First-principles data

BaEr2ZnO5 (Pnma) by r2SCAN+D4 → cell volume per atom 13 Å^3/atom [experiment: volume 13.61 Å³/atom (diffraction)]
La3Si2 (#127) by rVV10 → cell volume per atom 28 Å^3/atom
Na2Ti3O7 (sodium trititanate) (#11) by vdW-DF3-opt2 → cell volume per atom 12 Å^3/atom [experiment: volume 12.16 Å³/atom (diffraction)]
tetragonal uranium disilicide by PBE0 → cell volume per atom 19 Å^3/atom [experiment: volume 18.14 Å³/atom (diffraction)]
Na2Ti6O13 (C2/m) by revPBE → cell volume per atom 13 Å^3/atom [experiment: volume 12.20 Å³/atom (diffraction)]
iseite (Mn2Mo3O8) by rVV10 → cell volume per atom 12 Å^3/atom [experiment: volume 11.48 Å³/atom (293 K, diffraction)]
monoclinic tungsten trioxide (#14) by rev-vdW-DF2 → cell volume per atom 13 Å^3/atom [experiment: volume 13.24 Å³/atom (diffraction)]
skutterudite cobalt triarsenide by r2SCAN, at 300 K with vibrations → cell volume per atom 17 Å^3/atom [experiment: volume 17.26 Å³/atom (diffraction)]